1. Ag₄PdCoSn₂ [No. 6]: SevenNet-l3i5 (machine-learned potential) (remark: without LO-TO splitting) maximum zone-center phonon frequency (no LO-TO splitting) 165 cm-1
2. L12 Fe₃Ni: MACE-MPA-0 (machine-learned potential) atomic volume 11.6 Å³/atom
3. RuTiAl₂ [No. 225], on the lattice of RuNiAl2: DFT-PBE computed bandgap energy 0.00 eV
4. Co₃NiSn₄ [No. 146]: rSCAN (remark: doubtful: it includes the strain energy of another functional's geometry) formation energy from the elements 0.16 eV atom⁻¹
5. CdMg₃S₂Se₂ [No. 35], +1.5% biaxial strain in the (001) plane: DFT-PBEsol atomic volume 25.0 Å³/atom
6. PtCoNi2Si4 [Pm]: DFT-PBE (remark: doubtful: it includes the strain energy of another functional's geometry) formation energy from the elements -0.54 eV atom⁻¹
7. CsRbCd₂F₆ [No. 225], -1% uniaxial strain along [111]: DFT-PBE a-axis length 9.056 Å, theoretical density 4.983 g cm⁻³, average distance from each atom to its closest neighbor 2.449 Å, minimum distance from F to its nearest neighbors 2.264 Å, d_max from F to its first coordination shell 2.264 Å, average strain perpendicular to the loading direction 0.346 %
8. Pt3Co2Ni [Cmmm]: DFT-PBEsol magnetic moment per atom 0.93 μB per atom
9. MgScSe₂I [No. 119], at 3 GPa: DFT-r2SCAN atomic volume 27.9 Å³/atom
10. Co₅Rh [No. 25]: DFT-PBE theoretical density 9.513 g cm⁻³, average distance from each atom to its closest neighbor 2.491 Å, a-axis length 2.573 Å, length of lattice vector b 12.28 Å, c-axis lattice parameter 4.394 Å, average Co-site bond length (12 nearest neighbors) 2.535 Å
11. Li₂CdSiS₄ [No. 82]: PBE+D3(BJ) computed direct band gap 3.415 eV; vs expt.: Li2CdSiS4 (orthorhombic, Pmn21): band gap = 3.76 eV
12. Cd₂HgTe₃ [No. 156]: B3LYP computed bandgap energy 1.21 eV
13. ordered Sc₀.₇₅Al₀.₂₅N [No. 166]: SevenNet-0 (machine-learned potential) K_0 221 GPa
14. Sr₂ZrHfO₆ [No. 38], at 6 GPa: GW (G0W0 from PBE) computed direct band gap 5.477 eV
15. MgZn2O3 [P3m1], -0.75% biaxial strain in the (0001) plane: HSE06@PBE computed bandgap energy 3.00 eV; vs expt.: MgZn2O3 (alloy, P63mc): band gap = 3.99 eV (film, optical transmission)
16. ordered Ge₀.₇₅Si₀.₂₅O₂ [No. 3]: PET-OMAD-S (machine-learned potential) atomic volume 8.8 Å³/atom